First-principles data

| compound | space group | system | experimental value | theory | remark | result |
|---|---|---|---|---|---|---|
| rhombohedral Pb5Ge2S5Se2 | R3m | cell parameters taken from Pb5Sn2S5Se2 | - | LAK | - | computed energy band gap 1.08 eV |
| orthorhombic YNi2GeAs | Fmm2 | - | - | PBEsol | - | computed energy band gap 0.00 eV |
| Sr2BiO2 | I4/mmm | - | - | AM05 | - | computed energy band gap 0.00 eV |
| hexagonal CuZnAs | P63mc | +2.4% (11-20) biaxial strain, out-of-plane dimension fixed | - | LDA | - | computed energy band gap 0.00 eV |
| tetragonal In4PAs2Sb | I-4 | - | - | PET-OMAD-S (machine-learned potential) | without LO-TO splitting | top zone-centre optical mode 292 cm^-1 |
| orthorhombic Ba3SiO | Imma | - | - | PET-OMAD-S (machine-learned potential) | without LO-TO splitting | top zone-centre optical mode 314 cm^-1 |
| monoclinic FeBiTe | P21/c | - | - | PBEsol | - | bulk elastic modulus 102 GPa |
| hexagonal hafnium(IV) telluride (HfTe2) | P63mc | -2% (0001) biaxial strain | - | HSE06 | - | computed energy band gap 0.00 eV |
| tetragonal Sr2CaGaN3 | P4/mmm | - | - | r2SCANh | - | computed Eg (direct) 0.431 eV |
| GaP | P-6m2 | - | GaP (F-43m): shear modulus = 56.5 GPa, Young's modulus = 140 GPa, Poisson's ratio = 0.305 (298 K) | PBEsol | - | density of electronic states g(E) within roughly 0.2 eV on either side of the Fermi level 0.400 states/eV per atom; ⟨vF⟩ 10.64 10⁵ m/s; arithmetic mean of the Voigt and Reuss shear moduli 30.42 GPa; VRH Young's modulus 81.56 GPa; total energy per atom referenced to the zinc-blende (B3) structure 481.5 meV atom⁻¹; νH 0.341 |
| Sr2As2O2Te2Se | C2/m | - | - | PBEsol+D3(BJ) | doubtful: it includes the strain energy of another functional's geometry | enthalpy of formation -1.38 eV/atom |
| cubic MgRuCoSi | F-43m | cell parameters taken from MgRuRhSi | - | AM05 | - | net spin moment 0.00 μB/atom |
| tetragonal ordered Ge0.75Si0.25 | P-4m2 | uniaxial [001] strain of -1.5% | - | HSE06 | - | computed Eg (direct) 1.078 eV |
| tetragonal BeMg3Se4 | I-42m | - | - | r2SCAN | - | lowest zone-center optical phonon frequency (negative if imaginary) 91.31 cm^-1 |
| hexagonal diamond Si | P63/mmc | +0.5% uniaxial strain along [0001] | unstrained Si (4-layer polytype, P63/mmc): highest zone-centre phonon = 516 cm⁻¹ (powder, Raman at room temperature) | WC | without LO-TO splitting | top zone-centre optical mode 509 cm^-1 |
| monoclinic In2SnGeTe4 | P2/m | - | - | MACE-MPA-0 (machine-learned potential) | without LO-TO splitting | top zone-centre optical mode 123 cm^-1 |
| chalcopyrite copper aluminium disulphide | - | +1.5% (110) biaxial strain | unstrained CuAlS2 (chalcopyrite, I-42d): band gap = 3.5 eV | HSE06 | - | computed energy band gap 3.05 eV |
| cubic IrRhZnGa | F-43m | -3% (110) biaxial strain | - | r2SCAN+SOC | - | density of electronic states g(E) within roughly 0.2 eV on either side of the Fermi level 0.234 states/eV per atom; ⟨vF⟩ 9.133 10⁵ m/s; energy relative to the unstrained structure 34.03 meV atom⁻¹; mean biaxial stress (tension positive) -14.47 GPa |
| ScGeNO2 | Imma | - | - | r2SCAN | - | effective mass of electrons 0.91 m0 |
| monoclinic Zr2WS6 | C2/m | - | - | optB88-vdW | doubtful: it includes the strain energy of another functional's geometry | enthalpy of formation -1.35 eV/atom |
| cubic Rh3Sn | Pm-3m | - | - | LDA | - | lowest zone-center optical phonon frequency (negative if imaginary) 127.3 cm^-1 |
| zinc-blende CdTe | F-43m | +3% uniaxial strain along [001] | unstrained CdTe (F-43m): density = 5.86 g/cm³ (300 K) | r2SCAN | - | density ρ 5.620 g/cm3; nearest-neighbor distance averaged over all atoms 2.846 Å; shortest Te nearest-neighbour distance 2.846 Å; longest Te–X distance (X = first-shell neighbor) 2.846 Å; average strain perpendicular to the loading direction -1.187 % |
| ZnHg5Se4Te2 | P3m1 | - | - | PET-OMAD-S (machine-learned potential) | - | arithmetic mean of the Voigt and Reuss shear moduli 13.21 GPa; VRH Young's modulus 36.21 GPa; stiffness matrix element C11 62.27 GPa; stiffness matrix element C12 40.72 GPa; stiffness matrix element C13 32.72 GPa; stiffness matrix element C33 85.38 GPa |
| tetragonal HfMnGa | I4mm | - | - | HSE06 | - | V/N 15.5 Å³/atom |
| orthorhombic Ba2CuO3 | Immm | [001] axis strained by +1%, remaining dimensions unchanged | - | PET-MAD-S 1.6 (machine-learned potential) | without LO-TO splitting | top zone-centre optical mode 438 cm^-1 |
| CaGeTe2 | C2/m | - | - | DD-r2SCANH | - | computed energy band gap 2.14 eV |
| VNO2F6 | Cmmm | at 4 GPa | - | HSE06+D3(BJ) | - | V/N 11.1 Å³/atom |
| trigonal B5Al3P5As3 | P3m1 | - | - | PBEsol | - | θD from elastic constants 590.7 K |
| AgCuCl6 | R-3 | - | - | rVV10 | - | density of electronic states g(E) within roughly 0.2 eV on either side of the Fermi level 0.853 states/eV per atom |
| monoclinic Y3N2 | C2/m | - | - | LDA | - | density of electronic states g(E) within roughly 0.4 eV on either side of the Fermi level 0.450 states/eV per atom |
| monoclinic SnPbSi2O8 | C2/m | - | - | LDA | - | enthalpy of formation -2.19 eV/atom |
| XA-type Fe2CoSi | - | +1.5% (001) biaxial strain | - | HSE06 | doubtful: the run may have ended in a false, metastable or unconverged electronic or spin state | density of electronic states g(E) within roughly 0.2 eV on either side of the Fermi level 0.505 states/eV per atom; spin polarisation of the electronic states near the Fermi level -51.35 %; largest atomic spin magnetic moment 3.053 μB; energy relative to the unstrained structure -8.935 meV atom⁻¹; mean biaxial stress (tension positive) 0.581 GPa |